Simulation summary

According to mTASK, AlIrRhZn in P4<sub>2</sub>22 (remark: doubtful) has a density of states within about 0.4 eV of the Fermi level of 0.264 states/eV per atom.
According to PET-OMat-S (machine-learned potential), Ga<sub>4</sub>Mn<sub>3</sub> in Immm (remark: without LO-TO splitting) has a top optical phonon of 264 cm⁻¹.
According to r2SCAN+rVV10, B<sub>6</sub>CrNbTa<sub>4</sub> in P2/m has a volume of 11.5 Å³ per atom.
At the HSE06 level, HfN in P6<sub>3</sub>/mmc (-1.5% uniaxial deformation along [0001]) shows a volume of 11.5 Å³ per atom. When unstrained HfN (Fm-3m) is measured, the volume is 11.53 Å³/atom (diffraction).